Simulation summary

| Compound | Space group | System | Method | Remark | Result | measured |
|---|---|---|---|---|---|---|
| Pd3Ru | Pm-3m, #221 | - | BEEF-vdW | - | formation enthalpy 0.22 eV atom⁻¹ | - |
| NbGaBa2O6 | Fm-3m, #225 | - | r2SCAN+D3(BJ) | - | formation enthalpy -2.99 eV atom⁻¹ | - |
| In2YCsBrCl5 | P1, #1 | - | HISS | - | theoretical electronic band gap 4.58 eV | - |
| BaTiO3 (barium titanate) | R-3, #148 | - | r2SCAN+D3(BJ)-ATM | - | atomic volume 14.3 Å3/atom | BaTiO3 (R3m): volume = 12.83 Å³/atom (diffraction) |
| Mg2LaBa | P4/mmm, #123 | - | r2SCAN | - | elastic constant C13 20.27 GPa; elastic constant C33 30.99 GPa; elastic constant C44 26.17 GPa; Hill-averaged Poisson ratio 0.253; polycrystalline longitudinal elastic wave velocity vl 3.433 km/s; vt (polycrystal) 1.973 km/s | - |
| Zn3Te2O | Cmc21, #36 | - | r2SCAN | - | hole effective mass mh* harmonically averaged over directions 0.556 m_e; maximum zone-centre phonon frequency ω_max of the modelled cell 439.4 cm⁻¹; formation energy referenced to the P63mc phases of ZnO and ZnTe 123.3 meV atom⁻¹ | - |
| Zn2YSrSi2 | P-3m1, #164 | - | r2SCAN | - | atomic volume 21.6 Å3/atom | - |
| Ga3BP4 | P-4m2, #115 | - | PBEsol | - | softest optical mode frequency at q = 0 (negative if unstable) 86.03 cm⁻¹; directionally averaged lattice thermal conductivity κL at 300 K 38.13 W m⁻¹ K⁻¹; phonon thermal conductivity perpendicular to the c-axis at 300 K 41.22 W m⁻¹ K⁻¹; κph ∥ c at 300 K 31.95 W m⁻¹ K⁻¹; average lattice thermal conductivity of the isotopically pure crystal at 300 K 40.08 W m⁻¹ K⁻¹ | - |
| PtPdTe4 | P21/c | - | r2SCAN | doubtful: it includes the strain energy of another functional's geometry | formation enthalpy -0.29 eV atom⁻¹ | - |
| Ga3NiSc2 | P3m1, #156 | - | r2SCAN | - | atomic volume 17.0 Å3/atom | - |
| TiGaSi | Cmcm | at 6 GPa | r2SCAN | - | lattice parameter a 3.604 Å; b 13.31 Å; lattice constant c 3.577 Å; crystallographic density Dx 5.640 g/cm³; average nearest-neighbor distance 2.520 Å; minimum first-shell distance around Ga 2.540 Å | - |
| Ba2Mg4P2SbAs | I4mm | - | SevenNet-l3i5 (machine-learned potential) | without LO-TO splitting | highest Γ-point phonon frequency 359 cm⁻¹ | - |